Computed values

| formula | space group | functional | result | experimental value |
|---|---|---|---|---|
| Nd4InSbS9 | P43212 | DFT (PBEsol) | lattice parameter along the a axis 10.036 Å; unit-cell edge length c 27.713 Å | a = 10.072, c = 27.829 Å (293 K, diffraction) |
| B2 YRh | Pm-3m | DFT (PBEsol) | lattice parameter along the a axis 3.384 Å | a = 3.41 Å (CsCl type, 298 K) |
| MoOCl₂ (molybdenum oxydichloride) | C2/m, no. 12 | HSE06+D3 | lattice parameter along the a axis 12.710 Å; b lattice parameter 3.741 Å; unit-cell edge length c 6.511 Å; unit cell parameter beta 105.59 ° | a = 12.721, b = 3.755, c = 6.524 Å (monoclinic NbOCl2-type layered, on the paper's own axes) |
| Heusler Ru₂VSi | - | PBE+D3 | lattice parameter along the a axis 5.872 Å | - |